Relaxed structures from a DFT study of interstitial Ta in GeSe (Pnma)

They can include metastable forms and reference structures, such as a clean host or a free molecule. Learned potentials proposed many of the starting structures, and made any amorphous part.

A periodic cell (Ge24Se24Ta, charge +1), relaxed in DD-RSH-CAM:
49
Lattice="0 -3.7969 -9.0978 0 -11.3908 0 -10.9665 0 -4.5489" pbc="T T T"
Ge -9.725 -14.239 -13.082
Se -9.19 -8.496 -11.527
Se -9.416 -12.262 -11.394
Se -9.349 -4.752 -11.428
Ge -6.867 -12.381 -10.94
Ge -6.69 -8.406 -10.898
Ge -6.848 -4.714 -10.869
Ge -1.37 -8.568 -9.561
Ge -1.389 -12.16 -9.419
Ge -1.396 -4.991 -9.336
Se -3.899 -12.465 -9.229
Se -7.091 -10.388 -9.231
Se -3.936 -8.523 -9.184
Se -7.138 -6.604 -9.168
Se -7.188 -2.799 -9.198
Se -3.909 -4.791 -9.104
Ge -9.63 -6.6 -8.632
Ge -9.585 -10.337 -8.46
Ge -9.641 -2.808 -8.541
Ge -4.857 -10.466 -7.776
Ge -4.244 -6.686 -7.407
Ge -4.177 -2.894 -7.38
Se -9.291 -12.295 -6.859
Se -9.234 -8.444 -6.855
Se -9.246 -4.697 -6.894
Se -1.684 -2.939 -6.838
Se -1.781 -10.44 -6.671
Se -1.781 -6.778 -6.696
Ge -6.756 -4.674 -6.277
Ge -6.828 -12.246 -6.219
Ge -6.779 -8.511 -6.238
Ge -0.822 -12.373 -5.432
Ge -1.37 -4.841 -5.119
Ge -0.766 -8.825 -5.049
Se -3.874 -12.584 -4.645
Se -7.133 -6.604 -4.614
Se -7.115 -2.763 -4.589
Se -7.222 -10.364 -4.526
Se -3.805 -4.779 -4.398
Se -3.94 -8.594 -4.334
Ge -9.631 -6.567 -4.077
Ge -9.608 -2.809 -4.091
Ta -2.482 -10.674 -3.948
Ge -4.092 -6.599 -2.664
Ge -4.12 -2.866 -2.72
Ge -4.679 -10.17 -2.5
Se -1.62 -6.669 -2.179
Se -1.612 -2.873 -2.145
Se -1.231 -10.494 -1.842

A periodic cell (Ge24Se24Ta, net moment 1 μB), relaxed in DD-RSH-CAM:
49
Lattice="0 -3.7969 -9.0978 0 -11.3908 0 -10.9665 0 -4.5489" pbc="T T T"
Ge -9.742 -14.236 -13.079
Se -9.197 -8.498 -11.51
Se -9.444 -12.271 -11.381
Se -9.331 -4.745 -11.431
Ge -6.859 -12.361 -10.944
Ge -6.692 -8.421 -10.884
Ge -6.817 -4.707 -10.878
Ge -1.365 -8.591 -9.596
Ge -1.405 -12.202 -9.398
Ge -1.384 -4.95 -9.375
Se -7.095 -10.378 -9.194
Se -3.916 -8.523 -9.169
Se -7.139 -6.597 -9.177
Se -7.168 -2.789 -9.207
Se -3.894 -12.459 -9.144
Se -3.886 -4.793 -9.096
Ge -9.651 -6.606 -8.653
Ge -9.629 -2.793 -8.549
Ge -9.595 -10.33 -8.436
Ge -4.814 -10.456 -7.741
Ge -4.184 -6.682 -7.392
Ge -4.129 -2.91 -7.325
Se -9.24 -8.43 -6.858
Se -9.251 -4.691 -6.911
Se -9.27 -12.299 -6.845
Se -1.64 -2.96 -6.843
Se -1.725 -6.778 -6.701
Se -1.787 -10.411 -6.64
Ge -6.766 -4.677 -6.271
Ge -6.801 -12.253 -6.192
Ge -6.764 -8.503 -6.235
Ge -0.851 -12.367 -5.405
Ge -1.355 -4.859 -5.121
Ge -0.79 -8.853 -4.935
Se -3.85 -12.655 -4.722
Se -7.153 -6.603 -4.608
Se -7.126 -2.775 -4.571
Se -7.222 -10.353 -4.521
Se -3.997 -8.533 -4.432
Se -3.8 -4.787 -4.422
Ge -9.662 -6.574 -4.053
Ge -9.627 -2.814 -4.082
Ta -2.576 -10.655 -3.96
Ge -4.112 -2.858 -2.77
Ge -4.122 -6.642 -2.737
Ge -4.717 -10.091 -2.583
Se -1.65 -6.718 -2.187
Se -1.605 -2.882 -2.158
Se -1.246 -10.483 -1.861

A periodic cell (Ge24Se24Ta, charge -1), relaxed in DD-RSH-CAM with forces of up to 0.13 eV/Å left:
49
Lattice="0 -3.7969 -9.0978 0 -11.3908 0 -10.9665 0 -4.5489" pbc="T T T"
Ge -9.812 -14.233 -13.033
Se -9.193 -8.476 -11.533
Se -9.284 -4.746 -11.43
Se -9.54 -12.25 -11.346
Ge -6.9 -12.378 -10.985
Ge -6.667 -8.454 -10.908
Ge -6.718 -4.672 -10.906
Ge -1.19 -12.203 -9.526
Ge -1.464 -4.968 -9.412
Se -7.047 -10.41 -9.241
Se -3.819 -8.57 -9.153
Se -7.094 -6.608 -9.219
Se -7.154 -2.774 -9.223
Se -3.902 -4.785 -8.996
Se -3.626 -12.559 -8.927
Ge -9.617 -6.586 -8.77
Ge -9.509 -10.327 -8.615
Ge -9.613 -2.774 -8.631
Ge -4.306 -10.469 -7.554
Ge -4.058 -6.748 -7.303
Se -9.284 -8.421 -6.974
Se -9.296 -4.678 -6.991
Ge -4.033 -3.025 -6.991
Se -9.322 -12.272 -6.937
Se -1.761 -10.392 -6.717
Se -1.571 -6.744 -6.683
Se -1.536 -2.985 -6.729
Ge -6.835 -8.496 -6.275
Ge -6.841 -4.659 -6.295
Ge -6.866 -12.185 -6.232
Ge -0.921 -12.324 -5.344
Ge -1.412 -4.857 -4.992
Ge -0.795 -8.718 -4.924
Se -4.062 -8.58 -4.889
Se -3.905 -12.5 -4.734
Se -3.91 -4.752 -4.667
Se -7.236 -6.585 -4.644
Se -7.185 -2.744 -4.622
Se -7.329 -10.311 -4.53
Ge -9.676 -2.787 -4.081
Ta -2.673 -10.478 -3.954
Ge -9.713 -6.561 -4.045
Ge -4.196 -2.896 -2.959
Ge -4.255 -7.155 -2.841
Se -1.74 -6.816 -2.309
Se -1.712 -2.86 -2.261
Ge -4.444 -9.709 -2.15
Se -1.256 -10.505 -1.919
Ge -1.359 -4.817 -0.684

A periodic cell (Ge24Se24Ta, charge -2, net moment 1 μB), relaxed in DD-RSH-CAM:
49
Lattice="0 -3.7969 -9.0978 0 -11.3908 0 -10.9665 0 -4.5489" pbc="T T T"
Ge -9.812 -14.239 -13.064
Se -9.233 -8.474 -11.574
Se -9.295 -4.757 -11.465
Se -9.567 -12.24 -11.375
Ge -6.917 -12.37 -11.022
Ge -6.725 -8.477 -10.937
Ge -6.735 -4.686 -10.926
Ge -1.198 -12.212 -9.548
Ge -1.489 -4.928 -9.39
Se -7.104 -10.409 -9.26
Se -7.194 -2.776 -9.271
Se -7.137 -6.617 -9.248
Se -3.836 -8.557 -9.136
Se -3.926 -4.74 -9.006
Se -3.613 -12.536 -8.928
Ge -9.647 -6.619 -8.736
Ge -9.557 -10.374 -8.585
Ge -9.63 -2.781 -8.601
Ge -4.275 -10.432 -7.518
Ge -4.046 -6.716 -7.287
Se -9.287 -8.454 -6.961
Se -9.275 -4.695 -6.962
Ge -4.02 -2.996 -6.966
Se -9.254 -12.31 -6.883
Se -1.771 -10.387 -6.678
Se -1.571 -6.743 -6.72
Se -1.527 -2.946 -6.715
Ge -6.788 -8.521 -6.267
Ge -6.802 -4.687 -6.287
Ge -6.782 -12.217 -6.198
Ge -0.851 -12.269 -5.24
Ge -1.403 -4.858 -5.041
Ge -0.81 -8.781 -4.884
Se -4.12 -8.564 -4.933
Se -3.956 -12.491 -4.704
Se -3.902 -4.749 -4.679
Se -7.21 -6.599 -4.641
Se -7.131 -2.779 -4.595
Se -7.32 -10.329 -4.524
Ge -9.634 -2.787 -4.158
Ge -9.703 -6.559 -4.102
Ta -2.701 -10.462 -3.944
Ge -4.247 -7.145 -2.866
Ge -4.188 -2.898 -2.947
Se -1.738 -6.793 -2.314
Se -1.699 -2.85 -2.252
Ge -4.436 -9.674 -2.129
Se -1.201 -10.507 -1.948
Ge -1.378 -4.811 -0.668

A periodic cell (Ge24Se24Ta, charge +3, net moment 2 μB), relaxed in DD-RSH-CAM:
49
Lattice="0 -3.7969 -9.0978 0 -11.3908 0 -10.9665 0 -4.5489" pbc="T T T"
Ge -9.664 -14.236 -13.082
Se -9.284 -8.524 -11.474
Se -9.317 -12.274 -11.428
Se -9.343 -4.72 -11.417
Ge -6.804 -12.316 -10.789
Ge -6.705 -8.415 -10.777
Ge -6.914 -4.686 -10.747
Ge -1.363 -8.603 -9.587
Ge -1.422 -12.206 -9.427
Ge -1.339 -4.948 -9.416
Se -3.929 -12.484 -9.166
Se -7.078 -10.373 -9.127
Se -3.905 -8.585 -9.147
Se -7.134 -6.573 -9.078
Se -3.851 -4.8 -9.064
Se -7.224 -2.788 -9.1
Ge -9.62 -6.609 -8.48
Ge -9.683 -2.815 -8.473
Ge -9.6 -10.402 -8.396
Ge -4.735 -10.548 -7.7
Ge -4.191 -6.744 -7.38
Ge -4.197 -2.9 -7.359
Se -9.265 -12.313 -6.793
Se -1.703 -10.488 -6.771
Se -9.236 -8.481 -6.789
Se -1.617 -6.634 -6.826
Se -9.285 -4.708 -6.822
Se -1.665 -2.899 -6.758
Ge -6.746 -8.409 -6.259
Ge -6.781 -12.354 -6.227
Ge -6.766 -4.668 -6.223
Ge -0.593 -8.535 -5.502
Ge -0.726 -12.391 -5.413
Ge -1.28 -4.78 -5.063
Se -7.128 -10.376 -4.605
Se -3.809 -8.556 -4.619
Se -7.154 -6.574 -4.558
Se -7.147 -2.796 -4.52
Se -3.999 -12.47 -4.444
Se -3.738 -4.832 -4.412
Ta -2.409 -10.544 -4.147
Ge -9.651 -6.633 -4.103
Ge -9.656 -2.792 -4.056
Ge -5.031 -10.594 -2.96
Ge -4.087 -6.739 -2.751
Ge -4.1 -3.018 -2.665
Se -1.632 -6.712 -2.172
Se -1.608 -2.886 -2.154
Se -1.323 -10.468 -1.956

A periodic cell (Ge24Se24Ta, charge -1, net moment 2 μB), relaxed in DD-RSH-CAM with forces of up to 0.12 eV/Å left:
49
Lattice="0 -3.7969 -9.0978 0 -11.3908 0 -10.9665 0 -4.5489" pbc="T T T"
Ge -9.764 -10.375 -13.122
Ge -9.708 -6.618 -13.105
Ge -9.818 -14.258 -13.044
Se -9.554 -12.27 -11.359
Se -9.28 -8.52 -11.429
Se -9.268 -4.745 -11.417
Ge -6.863 -12.386 -11.011
Ge -6.715 -8.483 -10.871
Ge -6.695 -4.666 -10.906
Ge -1.433 -4.887 -9.494
Se -7.004 -10.443 -9.203
Se -7.088 -6.59 -9.2
Se -7.145 -2.777 -9.241
Se -3.835 -8.562 -9.149
Se -3.573 -12.556 -8.955
Se -3.871 -4.756 -8.999
Ge -9.572 -6.585 -8.717
Ge -9.487 -10.432 -8.579
Ge -9.596 -2.778 -8.636
Ge -4.335 -10.471 -7.581
Ge -4.084 -6.744 -7.297
Se -9.285 -8.461 -6.987
Se -9.301 -4.691 -6.988
Ge -4.017 -3.012 -7.02
Se -9.228 -12.328 -6.903
Se -1.792 -10.405 -6.733
Se -1.583 -6.688 -6.689
Se -1.528 -2.962 -6.705
Ge -6.845 -4.682 -6.257
Ge -6.833 -8.503 -6.239
Ge -6.784 -12.251 -6.149
Ge -0.836 -12.288 -5.295
Ge -0.921 -8.613 -5.116
Se -4.128 -8.527 -4.956
Ge -1.409 -4.8 -4.955
Se -3.978 -12.477 -4.698
Se -3.912 -4.748 -4.689
Se -7.281 -6.586 -4.614
Se -7.332 -10.331 -4.513
Se -7.207 -2.808 -4.547
Ta -2.723 -10.457 -3.997
Ge -4.205 -2.902 -2.963
Ge -4.259 -7.129 -2.873
Se -1.745 -6.791 -2.327
Se -1.712 -2.846 -2.281
Ge -4.411 -9.673 -2.153
Se -1.172 -10.497 -2.025
Ge -1.374 -4.81 -0.697
Ge -1.154 -8.431 -0.499

A periodic cell (Ge24Se24Ta, charge -1), relaxed in DD-RSH-CAM with forces of up to 0.12 eV/Å left:
49
Lattice="0 -3.7969 -9.0978 0 -11.3908 0 -10.9665 0 -4.5489" pbc="T T T"
Ge -9.727 -10.369 -13.127
Ge -9.828 -14.255 -13.021
Se -9.198 -8.504 -11.499
Se -9.297 -4.759 -11.403
Se -9.557 -12.261 -11.329
Ge -6.882 -12.405 -10.999
Ge -6.654 -8.466 -10.917
Ge -6.719 -4.69 -10.911
Ge -1.171 -12.196 -9.568
Ge -1.444 -4.95 -9.466
Se -7.02 -10.428 -9.253
Se -3.832 -8.549 -9.151
Se -7.091 -6.62 -9.226
Se -7.162 -2.789 -9.232
Se -3.873 -4.773 -9.004
Se -3.602 -12.565 -8.945
Ge -9.611 -6.601 -8.761
Ge -9.487 -10.353 -8.601
Ge -9.608 -2.784 -8.605
Ge -4.347 -10.467 -7.589
Ge -4.072 -6.724 -7.303
Se -9.271 -8.436 -6.97
Se -9.289 -4.693 -6.974
Ge -4.03 -3.012 -6.986
Se -9.297 -12.285 -6.912
Se -1.792 -10.381 -6.73
Se -1.578 -6.734 -6.667
Se -1.529 -2.991 -6.741
Ge -6.832 -8.512 -6.251
Ge -6.831 -4.673 -6.275
Ge -6.837 -12.199 -6.19
Ge -0.9 -12.314 -5.377
Ge -0.812 -8.688 -4.957
Ge -1.42 -4.84 -4.976
Se -4.069 -8.548 -4.904
Se -3.925 -12.486 -4.736
Se -3.919 -4.741 -4.664
Se -7.244 -6.592 -4.629
Se -7.205 -2.758 -4.597
Se -7.34 -10.322 -4.503
Ta -2.691 -10.453 -3.979
Ge -9.693 -2.806 -4.041
Ge -4.208 -2.875 -2.96
Ge -4.258 -7.133 -2.85
Se -1.742 -6.792 -2.324
Se -1.708 -2.851 -2.291
Ge -4.427 -9.689 -2.139
Se -1.231 -10.496 -1.966
Ge -1.376 -4.793 -0.686

A periodic cell (Ge24Se24Ta, charge -1), relaxed in DD-RSH-CAM:
49
Lattice="0 -3.7969 -9.0978 0 -11.3908 0 -10.9665 0 -4.5489" pbc="T T T"
Ge -9.649 -10.42 -13.061
Se -9.356 -8.441 -11.512
Se -9.584 -4.631 -11.532
Se -9.439 -12.283 -11.383
Ge -7.083 -4.705 -11.265
Ge -7 -12.323 -10.891
Ge -5.765 -8.593 -10.452
Ge -1.454 -8.575 -9.55
Ge -1.495 -4.706 -9.57
Ge -1.513 -12.436 -9.55
Se -7.555 -6.447 -9.347
Se -7.213 -2.842 -9.338
Se -6.924 -10.525 -9.186
Se -3.944 -12.451 -8.974
Se -3.967 -4.844 -9.021
Se -3.89 -8.534 -8.717
Ge -9.435 -10.401 -8.572
Ge -9.663 -2.823 -8.551
Ge -9.829 -6.662 -8.462
Ge -6.872 -5.235 -7.274
Ge -4.325 -2.979 -7.324
Ge -4.107 -10.624 -7.134
Se -1.548 -10.584 -6.957
Ge -4.015 -6.569 -6.973
Se -9.268 -12.261 -6.886
Se -9.358 -4.741 -6.86
Se -9.144 -8.519 -6.842
Se -1.489 -6.619 -6.808
Se -1.794 -2.916 -6.697
Ge -6.778 -7.657 -6.328
Ge -6.776 -12.366 -6.128
Ge -0.45 -8.567 -5.492
Ge -1.362 -12.336 -5.13
Ge -1.279 -4.784 -5.032
Se -3.298 -8.8 -4.726
Se -3.875 -12.401 -4.58
Se -3.776 -4.843 -4.458
Se -7.199 -2.779 -4.507
Se -7.201 -10.486 -4.355
Se -7.094 -6.378 -4.207
Ge -9.682 -2.765 -4.159
Ge -9.749 -10.318 -4.111
Ta -5.535 -8.5 -4.089
Ge -4.121 -2.864 -2.902
Ge -4.395 -10.766 -2.629
Ge -4.38 -6.538 -2.647
Se -1.876 -10.49 -2.212
Se -1.704 -2.891 -2.133
Se -1.959 -6.671 -2.043

A periodic cell (Ge24Se24Ta, charge -3), relaxed in DD-RSH-CAM:
49
Lattice="0 -3.7969 -9.0978 0 -11.3908 0 -10.9665 0 -4.5489" pbc="T T T"
Ge -10.581 -10.287 -12.873
Ge -10.606 -14.228 -12.792
Se -9.447 -8.448 -11.41
Se -9.557 -4.709 -11.389
Ge -7.02 -4.609 -11.2
Ge -6.517 -12.321 -11.028
Ge -6.908 -8.469 -10.925
Se -9.684 -12.198 -10.459
Se -7.405 -6.525 -9.32
Se -6.905 -2.846 -9.26
Se -6.845 -10.355 -9.245
Se -3.478 -8.669 -9.202
Se -3.361 -4.769 -9.159
Se -3.664 -12.432 -9.099
Ge -9.264 -10.387 -8.648
Ge -9.343 -2.897 -8.639
Ge -9.987 -6.734 -8.099
Ge -3.882 -6.705 -7.617
Ge -4.016 -10.457 -7.5
Ge -4.072 -3.034 -7.467
Ge -6.651 -5.496 -7.113
Se -9.21 -12.268 -6.926
Se -9.189 -4.789 -6.76
Se -1.573 -10.534 -6.663
Se -1.573 -6.706 -6.747
Se -1.58 -2.861 -6.566
Se -9.138 -8.438 -6.308
Ge -6.648 -7.98 -6.265
Ge -6.8 -12.214 -6.014
Ge -1.292 -8.526 -5.034
Se -3.928 -4.876 -4.783
Ge -1.391 -4.78 -4.754
Se -4.018 -12.379 -4.657
Ge -1.426 -12.448 -4.705
Se -3.823 -8.657 -4.578
Se -7.141 -2.717 -4.476
Se -7.04 -10.348 -4.164
Se -7.025 -6.562 -4.138
Ge -9.587 -2.798 -4.041
Ta -8.656 -8.468 -3.592
Ge -4.177 -2.979 -3.054
Ge -4.399 -6.783 -2.987
Ge -4.234 -10.498 -2.844
Se -1.64 -2.91 -2.768
Se -1.564 -10.391 -2.4
Se -1.539 -6.636 -2.329
Ge -0.809 -0.813 -0.772
Ge -1.272 -8.558 -0.716
Ge -0.969 -4.729 -0.695
